| compound | space group | case | experiment | method | result |
|---|---|---|---|---|---|
| CoPd2F9 | C2 | - | - | r2SCAN+U | mean atomic volume 13 Å^3/atom |
| Yb2O2S | P-3m1 | - | - | r²SCAN | mean atomic volume 16 Å^3/atom |
| La2RhSn4 | Amm2 | - | - | derived from r2SCAN and from the RPA on formation and cohesion (on PBEsol's orbitals) | RPA correction to the DFT formation energy 0.00 eV atom⁻¹ |
| Fe2MoO6 | C2 | - | - | r2SCAN+U | mean atomic volume 18 Å^3/atom |
| ZrTi2Nb6 | P-3m1 | - | - | PBE | ΔHf 0.0 eV atom⁻¹ |
| CH9P2O2N | P1 | - | - | PET-MAD, harmonic (on a structure that the potential relaxed and DFT didn't) | minimum optical mode frequency at Γ from a machine-learning force field (MLFF, imaginary modes negative) 70 1/cm; MLIP highest zone-center phonon frequency without the non-analytical correction 3146 1/cm; lowest vibrational wavenumber among modes that double the unit cell (machine-learned force field, negative when imaginary) 25 1/cm; largest imaginary phonon frequency from a machine-learning potential (given as negative, 0 if none) 0 1/cm; maximum phonon frequency (machine-learning potential) 3146 1/cm; first moment of the normalised phonon DOS from a machine-learned potential 1113 1/cm |
| YNi2B2 | C2/c | no spin | - | r²SCAN | ΔHf -0.6 eV atom⁻¹ |
| Ca2Nb2O7 | Fd-3m | - | volume = 12.56 Å³/atom (diffraction) | r²SCAN | mean atomic volume 13 Å^3/atom |
| U2TaC3 | R-3m | - | - | the Hubbard-I limit (on PBEsol, with multiplets scaled as the lanthanides' are) | valency of the f-element ion within the Hubbard-I approximation 4; VB → f electron transfer energy in the Hubbard-I limit 1.2 eV |
| vacancy-ordered double perovskite Rb2PdCl6 | Fm-3m | - | - | PBE | volumetric mass density 3.07 g/cm3; E_hull (compound itself excluded from the hull) -99 meV atom⁻¹; atomisation energy per atom 2.76 eV atom⁻¹ |
| AgZnVS4 | I-4 | - | - | r2SCAN+rVV10 | ΔHf -0.7 eV atom⁻¹ |
| Ga(IO3)3 | P63 | - | - | r²SCAN | total magnetic moment per atom 0.0 Bohr magnetons per atom |